Calculated properties

According to r²SCAN, AgZnInTe3 [Cm] has an average volume per atom of 32.1 A^3/atom.
According to GGA-PBEsol, Hf$_{2}$MnIr [No. 225] has an average volume per atom of 16.1 A^3/atom.
According to HSE, MnTaO$_{4}$ [No. 2] has an average volume per atom of 11.0 A^3/atom.
At the r2SCAN+D4 level, BiSb$_{2}$Se$_{2}$ [No. 12] shows an average volume per atom of 30.0 A^3/atom.
According to r²SCAN, Sr$_{2}$Cu$_{3}$Sn$_{5}$ [No. 72] has an average volume per atom of 23.7 A^3/atom.
According to r2SCAN+rVV10, rock-salt PbTe [No. 225] has an average volume per atom of 34.2 A^3/atom. Experimentally, it has a volume of 33.90 Å³/atom (diffraction).
At the r2SCANh level, Ga$_{28}$Al$_{3}$SbO$_{48}$ [No. 1] shows an average volume per atom of 10.5 A^3/atom.
At the r2SCAN+rVV10 level, Ag$_{2}$CdAlTe$_{4}$ [No. 121] (no spin) shows an average volume per atom of 31.4 A^3/atom.
According to r²SCAN, K3Au3Sb2 [R-3m] has an average volume per atom of 30.6 A^3/atom. When K3Au3Sb2 (R-3m) is measured, the volume is 29.83 Å³/atom (diffraction).
At the r²SCAN level, ZnSc$_{3}$N$_{2}$ [No. 194] shows an average volume per atom of 14.3 A^3/atom.
At the r2SCAN+U+rVV10 level, Ca2VO3 [P-3m1] shows an average volume per atom of 12.2 A^3/atom.
At the HSE level, Cs$_{2}$CeO$_{3}$ [No. 36] shows an average volume per atom of 24.1 A^3/atom.